First-principles data

According to r²SCAN, Hg4 Mg1 Se4 Te2 Zn1 in Cm (at 4 GPa) has a lowest optical phonon at the zone centre (negative if imaginary) of 11.14 cm⁻¹.
At the HSEsol level, Al1 In2 N3 in P-3m1 shows a calculated band gap of 2.19 eV.
According to BEEF-vdW, Mo1 S2 Se2 Sn1 in P-6m2 (remark: doubtful: it relaxed to a cell whose proportions differ from the given one's by over 8%) has a density of states within about 0.2 eV of the Fermi level of 0.430 states/eV per atom.
At the r²SCAN level, Au1 I2 Tl1 in C2/m (+0.5% uniaxial strain along [001]) (remark: without LO-TO splitting) shows a highest zone-center phonon of 197 cm⁻¹.
At the r²SCAN level, Ag2 O2 Zn1 in Ibam shows an electron effective mass of 0.41 electron masses.
According to r²SCAN+rVV10, Se6 Sn2 Ti1 in C2/m (remark: without LO-TO splitting) has a highest zone-center phonon of 270 cm⁻¹.
According to LDA, GeSnS2Te2 in P3m1 has a density of states within about 0.2 eV of the Fermi level of 0.424 states/eV per atom.
At the r²SCAN+D3(BJ)-ATM level, Cd2 Cl8 Pd1 Rb2 in C2/m shows a mean electronic relative permittivity of 3.294 and a long-wavelength refractive index (mean over directions) of 1.815.
According to EAM (force field), Au5 Ta1 in C2/m (remark: doubtful: it relaxed to a cell whose proportions differ from the given one's by over 8%) has a lowest optical phonon at the zone centre (negative if imaginary) of 17.55 cm⁻¹.
According to mBEEF, ordered Ga0.5Al0.5As0.75Sb0.25 in C2 (-2% biaxial strain in the (001) plane) has a mean in-plane stress, positive in tension of -2.825 GPa.
Experimentally, Ag1 Al1 S2 (P3m1) has a volume of 18.14 Å³/atom (diffraction). According to PBEsol, Ag1 Al1 S2 in P3m1 has a volume of 17.9 Å³ per atom.
At the r²SCAN level, MnPt2Ga in P4/mmm (remark: not the ground state) shows a formation energy of -0.69 eV per atom.
According to HSE06, Ag2 B1 Li6 in Fm-3m (on the lattice of Pd6Ag2B) has a density of states within about 0.2 eV of the Fermi level of 0.352 states/eV per atom.
According to GFN1-xTB (tight binding), Al5As4Sb in I-4m2 (remark: without LO-TO splitting) has a highest zone-center phonon of 387 cm⁻¹.
According to PBEsol, Cu1 In3 Ni1 in P3m1 has an elastic constant C33 of 212.7 GPa, an elastic constant C44 of 48.00 GPa, a Drude plasma energy (mean over directions) of 5.682 eV, a Drude plasma energy (in the basal plane) of 6.058 eV, a Drude plasma energy (along c) of 4.844 eV and a resistivity times mean free path, ρλ (mean over directions) of 15.55 10⁻¹⁶ Ω m².
At the PBEsol level, In1 Mg3 Ni2 Rh2 in Fmmm (-3% biaxial strain in the (100) plane) shows a volume of 14.2 Å³ per atom.